First-principles data

Task: estimate the LAK result for neutral lead on the silicon site (Pb_Si) (site 4 of 4) in PbSi₄Ge₅ in #8 (30-atom cell, μi = μi(pure element)) (remark: doubtful: it includes the strain energy of another functional's geometry).
Answer: formation energy 1.2 eV

Task: estimate the DFT (PBEsol) result for titanium orthosilicate(010) in #65 (thickness t = 15.7 Å).
Answer: VBM depth below vacuum 7.5 eV

Q: What does DFT (PBEsol) give for zirconium substituting for tantalum (Zr_Ta) in Ta₃Pb in #223 (1 of 24 replaced)?
A: The ΔE_sub is -0.3 eV.

Q: What does rev-vdW-DF2 give for arsenic substituting for selenium (As_Se) (next to 3 W) in TaWSe₄ in #187 (doped with 6.25% arsenic and biaxially strained by +0.5% in the (0001) plane)?
A: The lattice constant a is 3.380 Å, the length of lattice vector c is 12.65 Å, the average bond length at the dopant site (3 nearest neighbors) is 2.558 Å and the atomic volume change ΔΩ/Ω0 is -1.990 %.

Experimentally, Ag2SO4 (Fddd) has an optical gap of 3.86 eV (at room temperature, by diffuse reflectance, on a polycrystalline sample).
Q: What does B3LYP give for orthorhombic silver sulphate in #70?
A: The calculated Eg is 3.3 eV.

Task: estimate the optB88-vdW result for a neutral missing sulfur atom (v_S) (next to 1 Mg, 1 Si and 2 Zn) in Mg₂Zn₂SiGeS₈ in #12 (supercell of 28 atoms).
Answer: calculated electronic gap between occupied and empty levels 0.000 eV

Task: estimate the DFT (PBEsol) result for a 2D sheet of TiSSe in #186 (2-layer stack) (remark: doubtful).
Answer: electron affinity (EA) 5.8 eV

Task: estimate the AM05 result for Sc2InAl2N5 in R-3m.
Answer: average electronic part of the relative permittivity 7.939 and zero-frequency electronic refractive index (directional average) 2.817

Task: estimate the DFT-LDA result for NaYAsBr(112̄0) in #160 (thickness t = 4.1 Å).
Answer: electron affinity (EA) 3.1 eV

Task: estimate the DFT-LDA result for a 2D sheet of TaNbMo₂O₁₁ in #160 (1-layer).
Answer: calculated Eg^dir 2.323 eV

Task: estimate the r2SCAN meta-GGA result for YCuAs₂(100) in #129 (thickness t = 5.8 Å).
Answer: DOS near EF (about ±0.2 eV) 0.477 states/eV per atom

Q: What does DFT (PBEsol) give for the (11-20) surface of ReRu in R-3m (6.8 Å film)?
A: The mean NN distance is 2.563 Å, the slab thickness between the outermost nuclei is 5.124 Å and the minimum nearest-neighbour distance is 2.520 Å.